Calculated properties

Measurements on Al2S3 (R-3c) find a density of 2.36 g/cm³ (γ). Measurements on Al2S3 (α, P61) find a band gap of 4.1 eV (300 K). Within HSE06+D3, Al2S3 (R-3c) is found to have a calculated direct band gap of 3.76 eV, a crystal density of 3.01 g/cm^3 and an energy above the lowest-energy combination of other phases of 7 meV per atom.
Ca5Lu2O8 (Immm) was studied in hybrid DFT (HSE06), where its calculated direct band gap equals 4.76 eV.
Within hybrid DFT (HSE06), Heusler Ru2TaAl (Fm-3m) is found to have a calculated direct band gap of 0.92 eV and a calculated energy gap including spin-orbit interaction of 0.40 eV.
Within HSE06+D3, In<sub>2</sub>SiTe (I-42d, tetragonal) is found to have a calculated direct band gap of 1.27 eV, a calculated energy gap including spin-orbit interaction of 1.11 eV, a crystal density of 5.24 g/cm^3 and an energy above the lowest-energy combination of other phases of 121 meV per atom.
Experimentally, SiC (cubic, F-43m) has a smallest direct gap of 6.0 eV (300 K). Experimentally, SiC (phase not stated) has a density of 3.2 g/cm³ (fibre). SiC (Pnma) was studied in hybrid DFT (HSE06), where its calculated direct band gap equals 3.35 eV and its crystal density equals 3.19 g/cm^3.
YIF<sub>2</sub> (P-3m1, trigonal) was studied in hybrid DFT (HSE06), where its calculated direct band gap equals 3.71 eV.
strontium phosphide (Ia-3, cubic) was studied in hybrid DFT (HSE06), where its calculated direct band gap equals 2.05 eV.
Cs<sub>2</sub>InAlF<sub>6</sub> (Fm-3m, cubic) was studied in hybrid DFT (HSE06), where its calculated direct band gap equals 5.79 eV, its calculated energy gap including spin-orbit interaction equals 5.47 eV, its crystal density equals 4.60 g/cm^3 and its energy above the lowest-energy combination of other phases equals 45 meV per atom.
Within hybrid DFT (HSE06), SnB<sub>2</sub>O<sub>5</sub> (P2<sub>1</sub>/c, monoclinic) is found to have a calculated direct band gap of 3.82 eV and a calculated energy gap including spin-orbit interaction of 3.69 eV.
Pr<sub>3</sub>Ta<sub>3</sub>N<sub>8</sub> (P2<sub>1</sub>/c, monoclinic) was studied in hybrid DFT (HSE06) (remark: 4f levels left out), where its calculated direct band gap equals 0.46 eV.
Within hybrid DFT (HSE06), BeCN<sub>2</sub> (I-4m2, tetragonal) is found to have a calculated direct band gap of 5.61 eV and a crystal density of 2.15 g/cm^3.
Within hybrid DFT (HSE06), Sr<sub>9</sub>Bi<sub>2</sub>Te<sub>6</sub> (P-1, triclinic) is found to have a calculated direct band gap of 1.54 eV.
Within hybrid DFT (HSE06), KCaSb (P4/nmm, tetragonal) is found to have a calculated direct band gap of 2.43 eV and a calculated energy gap including spin-orbit interaction of 2.16 eV.
LiCaLuMg<sub>3</sub>N<sub>4</sub> (P1, triclinic) was studied in DFT (r2SCAN), where its calculated direct band gap equals 2.69 eV.
ordered Bi<sub>2</sub>Te<sub>0.5</sub>Se<sub>2.5</sub> (P2/m, monoclinic) was studied in r2SCAN+rVV10, where its calculated direct band gap equals 0.87 eV.
double perovskite Sr2AlTaO6 (Fm-3m) was studied in hybrid DFT (HSE06), where its calculated direct band gap equals 5.23 eV and its calculated energy gap including spin-orbit interaction equals 5.13 eV.
BeAu2O3(OH)F (Cmcm) was studied in hybrid DFT (HSE06), where its calculated direct band gap equals 3.14 eV and its calculated energy gap including spin-orbit interaction equals 3.18 eV.
Zn7Si3O12Te (P-43n) was studied in hybrid DFT (HSE06), where its calculated direct band gap equals 4.27 eV and its calculated energy gap including spin-orbit interaction equals 4.07 eV.
Experimentally, CdSiP2 (I-42d) has a band gap of 2.2 eV. Experimentally, CdSiP2 (chalcopyrite, I-42d) has a smallest direct gap of 2.71 eV (90 K, thermoreflectance). Within hybrid DFT (HSE06), CdSiP2 (Pna21) is found to have a calculated direct band gap of 2.34 eV and a calculated energy gap including spin-orbit interaction of 2.30 eV.
molybdenum dioxide (Pnma, orthorhombic) was studied in hybrid DFT (HSE06), where its calculated direct band gap equals 0.94 eV.
In experiments on InCl (Cmcm), the density is 4.18 g/cm³ (red, 298 K). InCl (Cmcm) was studied in HSE06+D3, where its calculated direct band gap equals 1.60 eV, its calculated energy gap including spin-orbit interaction equals 1.38 eV, its crystal density equals 4.44 g/cm^3 and its energy above the lowest-energy combination of other phases equals 49 meV per atom.
Experimentally, BaNb2O6 (C2221) has a band gap of 3.77 eV (powder, diffuse reflectance). Within hybrid DFT (HSE06), BaNb2O6 (P-3) is found to have a calculated direct band gap of 5.55 eV and a calculated energy gap including spin-orbit interaction of 5.34 eV.
YAl3C3 (Pnma) was studied in hybrid DFT (HSE06), where its calculated direct band gap equals 0.92 eV and its calculated energy gap including spin-orbit interaction equals 0.76 eV.
When Cd0.5Zn0.5S0.5Se0.5 (wurtzite, P63mc) is measured, the band gap is 2.45 eV (film, 300 K, optical transmission). Within hybrid DFT (HSE06), CdZnSeS (R3m) is found to have a calculated direct band gap of 1.63 eV.
Within hybrid DFT (HSE06), Ba12MoSn4P10Cl (P1) is found to have a calculated direct band gap of 0.93 eV.
orthorhombic LaYO3 (Pnma) was studied in hybrid DFT (HSE06), where its calculated direct band gap equals 6.36 eV, its crystal density equals 6.04 g/cm^3 and its energy above the lowest-energy combination of other phases equals 31 meV per atom.
Within HSEsol, ordered Sr<sub>0.5</sub>Ca<sub>0.5</sub>O<sub>2</sub> (P2<sub>1</sub>/c, monoclinic) is found to have a calculated direct band gap of 5.39 eV, a calculated energy gap including spin-orbit interaction of 5.39 eV, a crystal density of 4.07 g/cm^3 and an energy above the lowest-energy combination of other phases of 7 meV per atom.
CdZnAsCl (Pna2<sub>1</sub>, orthorhombic) was studied in hybrid DFT (HSE06), where its calculated direct band gap equals 1.99 eV.
As measured, SiSBr2 (phase not stated) has a density of 2.945 g/cm³ (orthorhombic, X-ray density). SiSBr<sub>2</sub> (C2/c, monoclinic) was studied in HSEsol, where its calculated direct band gap equals 4.51 eV, its crystal density equals 2.77 g/cm^3 and its energy above the lowest-energy combination of other phases equals 11 meV per atom.
HgCdGeS<sub>4</sub> (I-4, tetragonal) was studied in HSE06+D3, where its calculated direct band gap equals 2.47 eV, its calculated energy gap including spin-orbit interaction equals 2.44 eV, its crystal density equals 5.39 g/cm^3 and its energy above the lowest-energy combination of other phases equals 2 meV per atom.
Dy<sub>2</sub>ZnGa<sub>2</sub>O<sub>7</sub> (Pnnm, orthorhombic) was studied in hybrid DFT (HSE06) (remark: 4f levels left out), where its calculated direct band gap equals 4.31 eV.
SbAsTe<sub>3</sub> (C2/m, monoclinic) was studied in hybrid DFT (HSE06), where its calculated direct band gap equals 1.03 eV.